According to DFT (LDA), Ni2GeSb (P-6m2, no. 187) (remark: doubtful) has an electronic density of states near the Fermi level (within about 0.2 eV) of 0.500 states/eV per atom. At the hybrid DFT (HSE06) level, CsNaLiTaS4 (I-4, no. 82) shows a highest Gamma-point phonon wavenumber of the calculated cell of 441.7 cm-1 and an E_mix (ref. CsNa2TaS4 and CsLi2TaS4, both I-42m) of -8.825 meV/atom. At the hybrid DFT (HSE06) level, Ti2Rh4SiGe (Cmmm) (remark: doubtful: the cell and its end members may not have kept one structure) shows an E_mix (ref. TiRh2Si and TiRh2Ge, both I4/mmm) of 1.647 meV/atom. At the DFT (LDA) level, Sr6S5Se (C2/m, no. 12) (+2.25% biaxial strain in the (001) plane, other dimensions held) shows a calculated energy gap of 2.28 eV. At the hybrid DFT (HSE06) level, ordered Mg0.25Zn0.75S0.5Te0.5 (R3m, no. 160) shows an average electron effective mass of 0.19 m₀. According to mTASK, ordered CsK1.5Na0.5H2F (C2, no. 5) has a calculated energy gap of 7.35 eV. At the DFT-PBEsol level, NaKO (R3m, no. 160) (remark: doubtful) shows a c lattice constant of 12.53 Å. At the DFT-PBEsol level, tetragonal ZnP2 shows a lowest q = 0 optical phonon frequency ν_opt (minus sign if imaginary) of 57.56 cm-1, a mean electronic dielectric constant ε_∞ of 10.31 and a static refractive index n(0) averaged over directions of 3.211. As measured, it has a refractive index of 3.28 (single crystal, at 632.8 nm, in the basal plane, 293 K). According to DFT-PBEsol, Nb3Co2Ga3 (P-62m) has a formation enthalpy of -0.29 eV/atom. According to DFT-PBEsol, AgGaTe2 (I-42d, no. 122) has a cell volume per atom of 29.8 Å³/atom. Experiment gives it a volume of 29.51 Å³/atom (diffraction). At the DFT (LDA) level, FeZn3Te4 (P-42m, no. 111) shows a net magnetic moment μ of 0.00 Bohr magnetons per atom. At the DFT (r2SCAN) level, Zr2InN (R3m, no. 160) shows an electronic density of states near the Fermi level (within about 0.2 eV) of 0.425 states/eV per atom and a mean Fermi speed of 4.199 10⁵ m/s.